DFT results

SiCl4 on amorphous InGaZnO4 with 6.9 OH/nm², coverage 0.86 per nm², intact by HSE06-D3//r2SCAN+rVV10 (remark: not checked against measurements; one small patch, and a learned potential made the glass; the surface is metastable, as it has a lower form; at best metastable, as a reacted form is lower in r2SCAN+rVV10) -> energy of adsorption, negative when adsorption is favorable -1.27 eV
atomic N adsorbed on Hf/N-terminated HfN(100) by r2SCAN+rVV10//rev-vdW-DF2 (remark: the same calculation in rev-vdW-DF2 missed its lab check; the program warned about an electronic state) -> formation energy w.r.t. NH3(g) + H2(g) 1.00 eV
reaction NiCp(NO)* → Ni(NO)* + (Cp)* on Ni/Si-terminated NiSi(111) by harmonic transition-state theory on rev-vdW-DF2 (remark: this method missed its lab check on barriers; DFT didn't follow the whole path) -> base-10 logarithm of the forward reaction rate constant in s⁻¹ at 200 °C 0.8, base-10 logarithm of the forward reaction rate constant in s⁻¹ at 300 °C 2.9, base-10 logarithm of the forward reaction rate constant in s⁻¹ at 400 °C 4.3, common logarithm of the rate constant of the back reaction in s⁻¹ per site, at 300 °C and unit coverages -1.8, log10 of the reaction probability per gas-surface collision at 300 °C 0.0
polar orthorhombic (Pca21) ZrO2 with Pb on 9.38% of the cation sites and compensating vacancies on 4.69% of the O sites, stress-free, one quasi-random Zr29Pb3O61 cell, single domain, axis 1 the long one and 3 along the polarization as counted from fluorite by DFT-PBEsol (remark: not checked against measurements) -> piezoelectric coefficient e33 -1.84 C/m2, piezoelectric coefficient e31 -1.64 C/m2, piezoelectric coefficient e32 -2.69 C/m2, piezoelectric coefficient e15 -0.27 C/m2, piezoelectric coefficient e24 0.66 C/m2
pristine W(110), reaction [C2H3O2]* + Mo(C6H6)2 → [C2H3O2]Mo(C6H6)* + C6H6 at a full inhibitor layer of acetic acid (bound by AcOH → C2H3O2* + ½ H2; 7.4 per nm²), less one molecule per cell,, 1.48 nm² cell by optB88-vdW//r2SCAN+rVV10 (remark: not checked against measurements; a lower path may exist; from a constrained structure, not a true saddle; the top may be a constrained point on the way into the layer; the true top may be higher) -> barrier height measured from the adsorbed state 3.14 eV
gas-phase dissociative ionization e⁻ + SnCl2(NEtMe) → SnCl(NEtMe)⁺ + Cl + 2 e⁻ by ωB97M-V//ωB97X-D3(BJ) (remark: not checked against measurements) -> 0 K thermochemical threshold energy 10.01 eV
CoW2B2 (Immm, orthorhombic), axes a < b < c by DFT-r2SCAN -> lattice parameter a 3.167 Å, lattice parameter b 4.540 Å, lattice parameter c 7.066 Å; vs measured: a = 3.177, b = 4.564, c = 7.075 Å (diffraction, on the paper's own axes)
gas-phase ion-pair formation e⁻ + SiMe3(OPh) → SiMe2(OPh)⁺ + CH3⁻ + e⁻ by B2GP-PLYP-D3(BJ)//ωB97X-D3(BJ) (remark: not checked against measurements) -> 0 K thermochemical threshold energy 9.95 eV
gaseous BeMe, name: methylberyllium by binary-encounter-Bethe (BEB) theory on Hartree-Fock orbitals with an ωB97M-V threshold (remark: not checked against measurements) -> kiz (Maxwellian, Te = 2 eV) 4.8e-16 m³/s, kiz (Maxwellian, Te = 3 eV) 2.6e-15 m³/s, kiz (Maxwellian, Te = 5 eV) 1.2e-14 m³/s, kiz (Maxwellian, Te = 10 eV) 4.9e-14 m³/s
β-Si3N4(0001) with 6.0 NH2 and 6.0 NH per nm², F atom (in F4H2MoN; bonded to Mo) of the adsorbed product of the step N-MoF5* + NH3 → N-MoF4(NH2)* + HF (earlier: MoF6 binds at N-H and loses F as HF), coverage 0.67 per nm² by HSE06 ΔSCF on r2SCAN+rVV10 geometries (remark: not checked against measurements; the product may have lower forms; less sure, as electrons probably drifted into a level that the hole pulls down) -> F 1s binding energy shift relative to F bonded to Mo in gas-phase MoF6 -6.32 eV
thermal ALD cycle Co(CO)3(NO) → purge → Si2H6 → purge for CoSi on the Co/Si-terminated (100) surface of CoSi, doses: 10 Pa for 2 s then 100 Pa for 10 s, with 5 s purges by a mean-field microkinetic model on r2SCAN+rVV10//rev-vdW-DF2 (worse than guessing on published processes) (remark: this model missed its lab check; growth from the precursor alone may be false; the model has no sink for the precursor's carbon, so any that stays limits growth; saturation is unsure, as dense layers rebuild the surface; the slab's lower magnetic state isn't used; unlimited, CVD-like growth from an endless supply of gas, off the film's composition, with solid SiO2 favoured; the amount may depend on the film's assumed reach; the precursor alone deposits more if its residues can form a compound) -> net Co gain per ALD cycle at a substrate temperature of 400 °C 30 atoms/nm², net Si gain per ALD cycle at a substrate temperature of 400 °C 60 atoms/nm²
H-terminated Si(100)-(2×1), one H per surface dimer atom, reaction Si-H* + SiH3Cl → Si-SiH2Cl* + H2, 1.18 nm² cell by r2SCAN+rVV10 -> H-H separation at the saddle point (bond formed in the reaction) 1.09 Å, Si-Si separation at the saddle point (bond formed in the reaction) 2.51 Å, shorter of the two scissile silicon–hydrogen bond distances at the transition state 1.63 Å, silicon–hydrogen distance in the transition state for the longer of the two such bonds broken in the reaction 1.83 Å, TS imaginary frequency (lower bound) 1038 cm-1
amorphous oxide with a metal composition of In:Ga:Zn = 1:1:2, mean spectrum of 8 random O atoms, defect-free, quenched sample 4, 1 eV broadening, energy scale calibrated to ZnO's measured peak by r2SCAN with a full core hole (remark: such values missed their lab check; a learned potential made the glass) -> O K-edge onset energy (σ = 0.25 Mb) 532.17 eV, center of gravity of the O K-edge absorption from 528 to 548 eV 538.66 eV, E_peak of the O K-edge absorption (single peak) 534.7 eV
wurtzite AlN with Zn on 4.17% of the cation sites and Si on 4.17% of the cation sites, stress-free, one quasi-random Al44Zn2Si2N48 cell, single domain by DFT-HSE06 (remark: not checked against measurements) -> second-order elastic constant C11 402 GPa, second-order elastic constant C12 140 GPa, second-order elastic constant C13 109 GPa, second-order elastic constant C33 383 GPa, second-order elastic constant C44 120 GPa
freestanding (001)-oriented HfO2 thin film 6 cation layers thick, cut from the ferroelectric orthorhombic Pca2_1 phase, polar axis c, with 1 NH3 taken up on each face per 26 Å² cell, faces named by its polarization as cut by one-shot HSE06 on r2SCAN+rVV10 orbitals and geometries (remark: not checked against measurements; the film left that phase as it relaxed, and what it became depends on the search; rough, as the bare film leaves this phase) -> binding energy per adsorbed NH3 relative to the pristine film (negative for favorable binding) -0.815 eV
gas-phase reaction MnBr(CO)5 → MnBr(CO)4 + CO by CCSD(T)//PBE0-D3(BJ) -> BDE_298 121.2 kJ mol⁻¹
amorphous Al2O3 with 7.2 OH per 100 Å² of surface, reaction [C4H10O3Si]H* + MoO2Cl2 → [C4H10O3Si]MoO2Cl* + HCl at a full inhibitor layer of butyltrihydroxysilane (bound by Si(nBu)(OH)3 + OH* → SiC4H11O3* + H2O; 3.6 per nm²), 1.11 nm² cell, gas at 10 Pa by transition-state theory on optB88-vdW//r2SCAN+rVV10 (remark: not checked against measurements; an unconfirmed saddle; one patch of a glass that a learned potential made; the slab has a lower form; with estimated vibrations) -> log10 of net reaction events per site per second at 250 °C, disregarding competing reactions -1.0, log10 of net reaction events per site per second at 400 °C, disregarding competing reactions -0.8, log10 of net reaction events per site per second at 550 °C, disregarding competing reactions -0.7
amorphous WO3 with an OH density of 4.1 nm⁻², as a model of native W oxide, reaction [C4H12NSi]H* + Hf(NMe2)4 → [C4H12NSi]Hf(NMe2)3* + HNMe2 (Hf(NMe2)4 = tetrakis(dimethylamido)hafnium) at a full inhibitor layer of bis(dimethylamino)dimethylsilane (bound by SiMe2(NMe2)2 + 2 H* → SiC4H13N* + C2H7N; 2.0 per nm²), 1.46 nm² cell by HSE06-D3(BJ)//r2SCAN+rVV10 (remark: not checked against measurements; one patch of a glass that a learned potential made; other bonds change too; the reference layer relaxed to a lower form) -> energy of the adsorbed products relative to the separated reactants -1.33 eV, overall energy change of reaction from isolated reactants to isolated products -0.27 eV
CH3CHO on Ru(10-15) by RPBE//rev-vdW-DF2 (remark: the same calculation in rev-vdW-DF2 missed its lab check) -> Ead (negative = bound) -0.88 eV, formation energy w.r.t. CH4(g) + H2O(g) + H2(g) 1.83 eV
gaseous SiOClBr, name: bromochlorooxosilicon by r2SCAN-D4//ωB97X-D3(BJ) (remark: not checked against measurements) -> EA (vertical) 0.54 eV, adiabatic electron affinity Eea 2.04 eV, first VDE of the corresponding monoanion 3.17 eV
[AlMe2(OiPr)]2 adsorbed on bare Cu(111), coverage 0.67 per nm², intact by vdW-DF2 (remark: the same calculation in r2SCAN+rVV10 missed its lab check) -> energy of adsorption, negative when adsorption is favorable -0.72 eV
TiSi (Pnma), interstitial N, most stable site, N next to 4 Ti and 2 Si, N taken from NH3 with release of H2 by r2SCAN+rVV10 on rescaled r2SCAN geometries (remark: not checked against measurements) -> heat of solution without zero-point correction 1.41 eV, ZPE-corrected solution energy (ZPE from r2SCAN) 0.97 eV
Al-terminated θ-CuAl2(001) surface with one Al atom at 2.3 Å depth replaced by Mg by r2SCAN+rVV10 on rescaled rev-vdW-DF2 geometries (remark: the same calculation in rev-vdW-DF2 missed its lab check on pure metals) -> substitution energy of Mg for Al relative to bulk Mg and bulk Al 0.24 eV, energy of segregation from the corresponding site 4.7 Å deep to this site (negative if favorable) 0.14 eV
clean TiO2 anatase (101), ordered monolayer of the sulfonic acid C6H6O3S (R-SO3H → RSO3* + H*, R = phenyl, H* on a surface anion), 2.58 molecules per nm², 1 per cell by optB88-vdW on rev-vdW-DF2 geometries (remark: this kind of calculation missed its lab check; such changes were mostly too negative) -> vacuum level shift ΔE_vac on coating, excluding band bending -1.50 eV